Q: What does r2SCAN meta-GGA give for CdAl2HfO6 in #187 (with the lattice vectors of CdGa2HfO6)?
A: The reflectance R at λ = 589 nm is 8.187 %, the n at 589 nm is 1.794, the optical extinction coefficient at a wavelength of 589 nm is 0.094, the n at 193 nm is 2.107 and the optical extinction coefficient at a wavelength of 193 nm is 0.667.

Q: What does MS-B86bl give for As2Se3 in C2/m (at 1.5 GPa) (remark: doubtful)?
A: The hole conductivity effective mass (directional harmonic mean) is 0.322 m₀.

Q: What does rVV10 give for C8H6N2O2Se4 in #2?
A: The V/N is 13.1 A^3/atom.

Q: What does PET-OMat-S+D3(BJ) (machine-learned potential) give for KGeBiI6 in #149?
A: The K0 is 14 GPa.

Task: estimate the HSE06 hybrid DFT result for CoNiPd2 in #187.
Answer: DOS within ~0.2 eV of EF 0.436 states/eV per atom, spin polarisation of the electronic states near the Fermi level -41.53 % and max. atomic spin moment ms 2.458 Bohr magnetons

Q: What does HSE06 hybrid DFT give for Ba2Bi2O5 in #14 (under 4.5 GPa pressure)?
A: The calculated band-gap energy is 2.74 eV.

Task: estimate the DFT (PBEsol) result for wurtz-stannite MgCu2SiS4 (biaxial ε∥ = +0.75%, (100) plane).
Answer: V/N 18.4 A^3/atom
In the lab, unstrained MgCu2SiS4 (Pmn21) shows a volume of 18.83 Å³/atom (293 K, diffraction).

Task: estimate the PET-OMat-S (machine-learned potential) result for TiTaCo3Cu in R3m.
Answer: E_form -0.17 eV atom⁻¹

Q: What does r2SCAN meta-GGA give for BaAu2GeS2Se2 in #18?
A: The effective mass of electrons is 0.32 m₀.

Task: estimate the DFT (PBEsol) result for Nb2SeS in Fmm2.
Answer: DOS within ~0.4 eV of EF 0.650 states/eV per atom and energy difference ΔE with respect to the Pmm2 arrangement having 25% dissimilar-atom pairs 10.32 meV per atom

Q: What does rMS-RPBEl give for PbCr2O5 in #11 (remark: not the ground state)?
A: The calculated band-gap energy is 0.51 eV.

Task: estimate the SCAN result for AuZn2Pb in #123 (with the lattice vectors of AuZn2Ga).
Answer: DOS within ~0.2 eV of EF 0.273 states/eV per atom and Fermi-surface average of vF 11.11 10⁵ m/s

Q: What does HSE06 hybrid DFT give for RbFeO6I in P312 (at 5 GPa) (remark: doubtful: two programs disagree under PBEsol)?
A: The lattice parameter a is 4.950 angstrom.

Task: estimate the DFT (PBEsol) result for TaRh2Al in #123 (uniaxial strain ∥ [110]: -2%).
Answer: DOS within ~0.2 eV of EF 0.490 states/eV per atom, Fermi-surface average of vF 6.086 10⁵ m/s, energy relative to the unstrained structure 4.250 meV per atom and uniaxial stress σ (positive in tension) -4.806 GPa

Task: estimate the HSE06 hybrid DFT result for Sc4GeSe3 in Cmmm.
Answer: θD from the mean sound velocity 400.2 K

Q: What does DFT (PBEsol) give for HfZrTi2Cu4Si8 in #107 (shear strain of +4.5% between the [110] and [001] directions)?
A: The DOS within ~0.4 eV of EF is 0.402 states/eV per atom, the energy relative to the unstrained structure is 10.70 meV per atom and the shear stress τ is 5.388 GPa.